DFT results

Crystal; Space group; Method; Calculated smallest direct gap [eV]; experiment
WMoS₄; R3m; mBJ; 1.544; WMoS4 (alloy, P63/mmc): smallest direct gap = 1.92 eV (80 K, reflectance)